DFT results

Hf3ZrN4 in P-6m2 by DFT (PBEsol) (remark: without LO-TO splitting) => highest Γ-point phonon frequency 659 cm⁻¹
rock-salt NaCl by DFT (PBEsol) (remark: without LO-TO splitting) => highest Γ-point phonon frequency 171 cm⁻¹; vs expt.: NaCl (Fm-3m): highest zone-centre phonon 164 cm⁻¹ (film, far-infrared transmission)
ZB GaAs by DFT-LDA (remark: without LO-TO splitting) => highest Γ-point phonon frequency 272 cm⁻¹; vs expt.: highest zone-centre phonon 267.5 cm⁻¹ (zone-centre TO phonon)
VWN₂ in P6̄m2 by DFT (PBE) (remark: without LO-TO splitting) => highest Γ-point phonon frequency 609 cm⁻¹
Mo2PtCu in P4mm by PET-OMat-S (machine-learned potential) (remark: without LO-TO splitting) => highest Γ-point phonon frequency 242 cm⁻¹
alpha-AlF₃, at 10 GPa by DFT (PBEsol) (remark: without LO-TO splitting) => highest Γ-point phonon frequency 696 cm⁻¹
antifluorite Li2Se in Fm-3m, -1% biaxial strain in the (111) plane by DFT (PBEsol) (remark: without LO-TO splitting) => highest Γ-point phonon frequency 362 cm⁻¹
TaVCN in P-6m2 by DFT (PBEsol) (remark: without LO-TO splitting) => highest Γ-point phonon frequency 719 cm⁻¹
delta-HfN, at 3 GPa by DFT (PBEsol) (remark: without LO-TO splitting) => highest Γ-point phonon frequency 521 cm⁻¹
WMoCSi in P3m1 by MACE-MPA-0 (machine-learned potential) (remark: without LO-TO splitting) => highest Γ-point phonon frequency 506 cm⁻¹
α′-InAg₃, at 7.5 GPa by PET-OMAD-S (machine-learned potential) (remark: without LO-TO splitting) => highest Γ-point phonon frequency 187 cm⁻¹
zinc-blende ZnS in F4̄3m by SevenNet-0 (machine-learned potential) (remark: without LO-TO splitting) => highest Γ-point phonon frequency 233 cm⁻¹; vs expt.: highest zone-centre phonon 277.5 cm⁻¹ (16 K, Raman scattering)
rock-salt RbBr, at 3 GPa by DFT (PBEsol) (remark: without LO-TO splitting) => highest Γ-point phonon frequency 119 cm⁻¹; vs expt.: RbBr (Fm-3m): highest zone-centre phonon 88 cm⁻¹ (film, far-infrared transmission)
L12 Ir₃Zr by DFT (PBEsol) (remark: without LO-TO splitting) => highest Γ-point phonon frequency 212 cm⁻¹
NbTaN₂ in P4/mmm by MACE-MPA-0 (machine-learned potential) (remark: without LO-TO splitting) => highest Γ-point phonon frequency 417 cm⁻¹
NiAs-type SnCu in P63/mmc, at 2 GPa by r2SCAN meta-GGA (remark: without LO-TO splitting) => highest Γ-point phonon frequency 242 cm⁻¹